First-principles data

compound & space group & theory & remark & ΔE$_f$ [eV per atom] & measured \\
\hline
lead zinc telluride Pb$_3$ZnTe$_4$ & R$\bar{3}$m & PET-MAD-S 1.6 (machine-learned potential) & - & -0.43 & - \\
beryllium mercury zinc sulfide Be$_3$HgZn$_3$S$_7$ & R3m & PET-OMat-S (machine-learned potential) & - & -0.75 & - \\
MgV2S4 & Pnnm & SOGGA & - & -1.18 & - \\
AuKC$_2$N$_2$ & R$\bar{3}$m & WC & doubtful: it includes the strain energy of another functional's geometry & -0.02 & - \\
ScZrNO2 & I212121 & TM & doubtful: it includes the strain energy of another functional's geometry & -2.73 & - \\
lead cadmium telluride PbCdTe$_2$ & P3m1 & PET-MAD-S 1.6 (machine-learned potential) & - & -0.42 & - \\
copper monoselenide (CuSe) & C2/m & LDA & doubtful: it relaxed to a cell whose proportions differ from the given one's by over 8% & -0.08 & CuSe (P63/mmc): formation enthalpy -39.6 kJ/mol (at 298 K, by calorimetry) \\
barium titanium oxide (BaTiO$_3$) & I4/m & MACE-MPA-0 (machine-learned potential) & - & -3.09 & BaTiO3 (P4mm): formation enthalpy -1659.8 kJ/mol (298 K) \\
ordered CdSe$_{0.8}$Te$_{0.2}$ & R3m & SevenNet-0 (machine-learned potential) & - & -0.59 & - \\
PtLaGeSi & Cmcm & PET-OMat-S (machine-learned potential) & - & -1.05 & - \\
H$_4$Hg$_2$As$_2$BrCl & Pmm2 & SCAN+rVV10 & doubtful: it includes the strain energy of another functional's geometry & -0.19 & - \\
VLiC$_2$O$_6$ & R$\bar{3}$ & HSE & - & -1.95 & - \\
NiSiP$_2$ & P$\bar{4}$m2 & MACE-MPA-0 (machine-learned potential) & - & -0.29 & - \\
barium hafnium sulfide Ba$_2$HfS$_4$ & Pbam & r²SCAN & - & -2.18 & - \\
VS2 & Fmm2 & RPA@PBEsol & doubtful: it includes the strain energy of another functional's geometry & -1.01 & - \\
TaNbPd & P4/nmm & HSE & doubtful: it includes the strain energy of another functional's geometry & -0.35 & - \\